Calculated properties

* Sr2ScNbO6 (P21/c), (100) surface: DFT (r2SCAN) surface energy γ 1.32 J m-2
* ordered Zr₀.₁₂₅Ti₀.₈₇₅N (Fm-3m): DFT (r2SCAN) magnetization M 0.00 Bohr magnetons per atom
* Sb3 Zn1 Zr2 (P-4m2): DFT (r2SCAN) ΔH_f -0.60 eV/atom
* B3 Mo2 (Cmcm): DFT (r2SCAN) ΔH_f -0.39 eV/atom
* Cr2 O5 Si1 (I4₁/amd): DFT (r2SCAN) compression modulus 211 GPa
* Al2 Mg1 S4 (R-3m): HSE06+D3 ΔH_f -1.34 eV/atom
* As4 Ba4 Si1 (P-43n): r2SCAN+rVV10 average volume per atom 32.9 Å3/atom; vs lab value: volume 32.73 Å³/atom (diffraction)
* Bi1 Cs1 Mo2 O8 (P2/c), temperature: 600, bands: hse06, carriers: electrons, doping: 19: AMSET without the carriers' screening of phonons (r2SCAN's bands fitted to HSE06's, with spin-orbit coupling) μ_n at 600 K from AMSET 0.0 cm²/(V s), electron mobility μ_e at 600 K along the second-highest-mobility axis (AMSET) 0.0 cm²/(V s), relative contribution of polar optical phonons to electron scattering in the pure crystal at 600 K 99 %, Fröhlich scattering rate for electrons in the pristine material at 600 K 1358.1 per ps, AMSET-calculated mobility at 600 K for an electron concentration of 10¹⁹ cm⁻³ 0.0 cm²/(V s), electrical conductivity at an electron concentration of 10¹⁹ cm⁻³ and 600 K (AMSET) 1 S/cm